{"compound": "tetragonal strontium molybdate", "method": "PET-OMAD-S (machine-learned potential)", "volume per atom [Å³/atom]": 14, "expt.": "volume 14.59 Å³/atom (diffraction)"}
{"compound": "ReTi", "space_group": "Pm-3m", "method": "DFT-PBEsol", "polycrystalline Poisson's ratio ν (Hill average)": 0.342, "longitudinal wave velocity of the polycrystalline aggregate [km/s]": 5.263, "v_t (polycrystal) [km/s]": 2.578, "θ_D from elastic constants [K]": 352.4}
{"compound": "AlBP2", "space_group": "P3m1", "system": "uniaxial strain ε = -3% along [1-100]", "method": "DFT-PBEsol", "mean ε_trans [%]": 0.562}
{"compound": "B2 CoAl", "space_group": "Pm-3m", "method": "DFT (LDA)", "C44 [GPa]": 160.7, "polycrystalline Poisson's ratio ν (Hill average)": 0.251, "longitudinal wave velocity of the polycrystalline aggregate [km/s]": 7.591, "v_t (polycrystal) [km/s]": 4.378, "θ_D from elastic constants [K]": 652.9, "expt.": "Debye temperature 630 K (calorimetric, adiabatic low-temperature calorimetry)"}
{"compound": "PbTiO3 (lead titanium oxide)", "space_group": "P4mm", "method": "GW (G0W0@PBE)", "calculated E_g [eV]": 3.3}
{"compound": "CHfNNb", "space_group": "P3m1", "method": "DFT-PBEsol", "density of states N(E) averaged over approximately E_F ± 0.2 eV [states/eV per atom]": 0.177, "average v_F [10⁵ m/s]": 4.819, "shear modulus (VRH average) [GPa]": 164.9, "VRH-averaged elastic modulus E [GPa]": 415.9, "C11 [GPa]": 550.6, "C12 [GPa]": 171.8}
{"compound": "rock-salt LaSe", "space_group": "Fm-3m", "method": "DFT-PBE", "density of states N(E) averaged over approximately E_F ± 0.2 eV [states/eV per atom]": 0.633, "average v_F [10⁵ m/s]": 6.601, "shear modulus (VRH average) [GPa]": 33.70, "VRH-averaged elastic modulus E [GPa]": 87.60, "C11 [GPa]": 176.8, "C12 [GPa]": 20.97}
{"compound": "NaI (sodium iodide)", "space_group": "Fm-3m", "method": "DFT (LDA)", "directional harmonic mean hole mass ⟨1/m_h*⟩⁻¹ [m_0]": 0.674}
{"compound": "HfN4NbZr2", "space_group": "P-6m2", "method": "DFT (LDA)", "density of states N(E) averaged over approximately E_F ± 0.2 eV [states/eV per atom]": 0.354}
{"compound": "β-cristobalite silicon dioxide", "space_group": "I-42d", "method": "DFT-r2SCAN", "unit-cell parameter a [Å]": 4.962, "unit-cell parameter c [Å]": 7.325, "D_calc [g cm⁻³]": 2.212, "nearest-neighbor distance averaged over all atoms [Å]": 1.613, "smallest first-neighbour distance of oxygen [Å]": 1.613, "longest O–neighbour distance in the first coordination sphere [Å]": 1.613, "expt.": "a = 5.07, c = 7.17 Å (β-cristobalite); SiO2 (phase not stated): density 2.65 g/cm³ (crystalline)"}
{"compound": "antifluorite lithium telluride", "system": "at a pressure of 1.5 GPa", "method": "PBEsol+D3(BJ)", "volume per atom [Å³/atom]": 20, "expt.": "Li2Te (Fm-3m) at ambient pressure: volume 22.93 Å³/atom (diffraction)"}
{"compound": "anatase TiO2", "space_group": "I41/amd", "system": "at 7.5 GPa", "method": "GFN1-xTB (tight binding)", "remark": "doubtful", "m_e* [m_0]": 0.96, "expt.": "TiO2 (anatase, I41/amd) at ambient pressure: electron mass 1 m_e (approximate)"}
{"compound": "cristobalite-type boron phosphate", "space_group": "I-4", "method": "PET-OMAD-S (machine-learned potential)", "volume per atom [Å³/atom]": 11, "expt.": "volume 10.38 Å³/atom (diffraction)"}
{"compound": "CaN4Sr3Zn2", "space_group": "Amm2", "method": "DFT (LDA)", "formation energy referenced to the I4/mmm phases of Ca2ZnN2 and Sr2ZnN2 [meV per atom]": 20.80}
{"compound": "antifluorite potassium selenide", "space_group": "Fm-3m", "system": "at a pressure of 2 GPa", "method": "DFT-PBEsol", "shear modulus (VRH average) [GPa]": 8.63, "VRH-averaged elastic modulus E [GPa]": 23.32, "C11 [GPa]": 38.66, "C12 [GPa]": 19.80, "C44 [GPa]": 8.14}
{"compound": "CHfOZr", "space_group": "P4/mmm", "method": "DFT-PBE", "density of states N(E) averaged over approximately E_F ± 0.2 eV [states/eV per atom]": 0.364, "average v_F [10⁵ m/s]": 7.450}